DFT results

compound; symmetry; case; experiment; functional; remark; result
Nb3B2; P4/mbm; Al_Nb (6-fold site), site fraction 1/18; -; DFT-HSE06; -; energy of substitution 2.66 eV
NbRu4CuAl4; Amm2; -; -; MACE-MPA-0 (machine-learned potential); -; atomic volume 14.1 A^3/atom
RbAg2FeV2O8; P-3; -; a = 5.483, c = 7.383 Å (293 K, powder X-ray diffraction); DFT-r2SCAN; not the ground state; "a-axis lattice constant 5.455 Å; c lattice constant 7.426 Å"
ordered Sn0.25Ge0.75; C2; (100) facet, 4.2 Å thick hydrogen-passivated film; -; BEEF-vdW; doubtful: it includes the strain energy of another functional's geometry; surface energy referenced to the bulk and molecular H2 0.447 J/m2
NbIrIn; P-62m; (10-10) facet, 13.3 Å slab; -; DFT-PBEsol; -; density of electronic states g(E) within roughly 0.2 eV on either side of the Fermi level 0.576 states/eV per atom
Ti2WMoSe8; Imm2; Sb substituting for Se (site 3 of 4), 1 in 16; -; rev-vdW-DF2; doubtful: it includes the strain energy of another functional's geometry; energy of substitution 1.70 eV
triclinic La2W2O9; -; Rh_W (6-fold site), site fraction 1/4; -; DFT-r2SCAN; -; "total magnetic moment per cell 3 μB; maximum local spin moment 1.174 μB"
Y6BSe3S2; C2/m; (010) facet, 17.6 Å slab; -; rev-vdW-DF2; -; E_vac − EF 2.87 eV
ordered ZnS0.2Te0.8; Cm; Sb_Zn (next to 4 Te), site fraction 1/25; -; DFT-r2SCAN; -; "a-axis lattice constant 7.294 Å; b lattice parameter 21.42 Å; c lattice constant 4.231 Å; ⟨dNN⟩ (dopant site, 4-fold coordination) 3.031 Å; change in cell volume per atom 1.555 %"
SrNiGe2; P2/m; Ni_Ge^{×} (site 2 of 3), calculated in a cell of 32 atoms; -; DFT-r2SCAN; -; "mean radial displacement of the defect's first coordination shell (positive outward) 0.088 Å; greatest distance moved by any host atom 0.292 Å"
Zr5RuCo4; P4/mmm; (101) surface, 9.3 Å film; -; r²SCAN+rVV10; -; E_vac − EF 3.99 eV
MgInBr3; Pnma; (001) facet, 7.6 Å slab; -; HSE06@PBE; -; ionization energy 6.61 eV
gamma-MoC; P-6m2; -; -; PBEsol+DMFT; -; "largest persistent d-electron local moment in the paramagnet 0.079 μB; maximum instantaneous local moment of a d shell 1.703 μB"
Pd2AuSi4; R-3m; Ge substituting for Si (7-fold site), 1 in 28; -; DFT-HSE06; -; energy of substitution 0.24 eV
In2Ga4P5Sb; Cm; -; -; DFT-HSE06; -; "computed widest band gap in the vicinity of the Fermi level 1.257 eV; computed gap between the highest occupied and lowest unoccupied levels 1.257 eV"
Mg3PdAl3Sn2; P-62m; -; -; DFT-HSE06; -; "density of electronic states g(E) within roughly 0.4 eV on either side of the Fermi level 0.210 states/eV per atom; ω_max(Γ) of the simulation cell 302.1 1/cm"